{"compound": "C2H8MgN2O4S2", "space_group": "P21/c", "system": "under 4 GPa", "method": "r2SCAN+D3(BJ)", "volume [Å³/atom]": 10.0, "experiment": "C2H8MgN2O4S2 (P21/c) at ambient pressure: volume = 12.83 Å³/atom (diffraction)"}
{"compound": "NbCr3Al2C2", "space_group": "P3m1", "system": "-3% isotropic strain within the (0001) plane", "method": "PET-MAD-S 1.6 (machine-learned potential)", "volume [Å³/atom]": 11.4}
{"compound": "Mn2Fe3Co2", "space_group": "Cm", "method": "MEAM (force field)", "remark": "doubtful: this method may have relaxed the cell to another structure than the given one", "volume [Å³/atom]": 11.7}
{"compound": "rhenium hexachloride (ReCl6)", "space_group": "P-31m", "method": "r2SCAN+rVV10", "volume [Å³/atom]": 23.6}
{"compound": "PS2", "space_group": "C2/m", "method": "r2SCAN+D3(BJ)", "volume [Å³/atom]": 21.1}
{"compound": "Ag2NiAl3", "space_group": "P3m1", "method": "EAM (force field)", "remark": "doubtful: it relaxed to a cell whose proportions differ from the given one's by over 8%", "volume [Å³/atom]": 16.0}
{"compound": "NbPt6Zn", "space_group": "Amm2", "method": "PET-OMat-S (machine-learned potential)", "volume [Å³/atom]": 15.6}
{"compound": "NiIrCu6", "space_group": "P4/mmm", "method": "SOGGA", "volume [Å³/atom]": 11.5}
{"compound": "Ag5Au2SnSb", "space_group": "Imm2", "method": "OFR2", "volume [Å³/atom]": 19.4}
{"compound": "TiMo2AlC2", "space_group": "P63/mmc", "method": "HSE06", "volume [Å³/atom]": 11.9}
{"compound": "B4N2PBi", "space_group": "Cm", "method": "PBEsol", "volume [Å³/atom]": 13.2}
{"compound": "La4As2SbBi", "space_group": "P2/m", "system": "+1.2% uniaxial strain along [100]", "method": "r²SCAN", "volume [Å³/atom]": 32.9}
{"compound": "BaSnS3", "space_group": "Cmcm", "method": "HSE06", "volume [Å³/atom]": 24.6}
{"compound": "MgMnCu2N", "space_group": "P4/mmm", "method": "PBEsol", "remark": "not the ground state", "volume [Å³/atom]": 11.9}
{"compound": "Nb5CoRu5Pt", "space_group": "Imm2", "method": "SevenNet-l3i5 (machine-learned potential)", "volume [Å³/atom]": 15.6}
{"compound": "Mn3Cu2Ag3", "space_group": "Immm", "method": "PET-OMat-S (machine-learned potential)", "volume [Å³/atom]": 15.2}